Calculated properties

## NiNb2O6 (nickel(II) niobate) [P42/mnm]
r2SCAN+U, with HSE06's ε∞ results
highest zone-centre phonon wavenumber with the longitudinal-optical (LO) correction: 857 cm-1

## GdAu3O6 [P-3]
PBE0 results
enthalpy of formation: -0.95 eV per atom

## PaAl2Ge [P4/mmm]
r²SCAN results
volume: 19.5 Å³ per atom

## Ta2AuC [P63/mmc]
r²SCAN results
magnetization M: 0.00 μB/atom

## CdInPS [R3m]
HSE results
enthalpy of formation: -0.54 eV per atom

## Sr3ScRhO6 [R-3c]
DD-RSH-CAM with spin-orbit coupling results
computed excess of the smallest direct bandgap over the fundamental bandgap at the DD-RSH-CAM level: 0.09 eV

## Ta4Nb2C5 [R-3m], start: r²SCAN
G0W0 from r2SCAN results
excited-electron lifetime at 2 eV from one-shot GW: 8.9 fs
mean free path for inelastic scattering of 2 eV electrons at the G0W0 level: 4.4 nm
inelastic lifetime τ of 2 eV holes in the G0W0 approximation: 11.0 fs
inelastic mean free path (IMFP) of 2 eV holes from G₀W₀: 2.6 nm
mean free path for inelastic scattering of 5 eV electrons at the G0W0 level: 1.0 nm

## Sr7Sn2Bi2 [R-3m]
r²SCAN results
enthalpy of formation: -0.89 eV per atom

## TiRhPt6BeSi [Imm2]
r²SCAN results
lowest Grüneisen coefficient of Brillouin-zone-centre vibrations with frequencies exceeding 50 cm⁻¹: 1.67
−∂ln ω/∂ln V of the highest-frequency phonon at Γ: 2.06
pressure derivative of the highest zone-centre vibrational frequency: 4.07 cm⁻¹ per GPa
maximum phonon frequency ω_max at the Gamma point (no NAC): 460 cm-1
dω/dP of the highest Raman-active mode: 4.07 cm⁻¹ per GPa
bulk modulus from hydrostatic compression: 233 GPa

## VZn2Al [P4/mmm]
r²SCAN results
ρ: 6.24 g/cm3
energy relative to the most stable decomposition products: -16 meV atom⁻¹
atomization energy per atom: 3.00 eV per atom
density of states at the Fermi energy: 0.26 per eV per atom

## MgS [F-43m]
r2SCAN+rVV10 results
ρ: 2.08 g/cm3
energy relative to the most stable decomposition products: 58 meV atom⁻¹
atomization energy per atom: 4.09 eV per atom
expt.: MgS (Fm-3m): density = 2.68 g/cm³ (pycnometry), cohesive energy = 4.04 eV per atom (with the zero-point energy taken out)

## TiOsP [P-62m], (20-21) surface
r2SCAN+rVV10 results
workfunction: 4.39 eV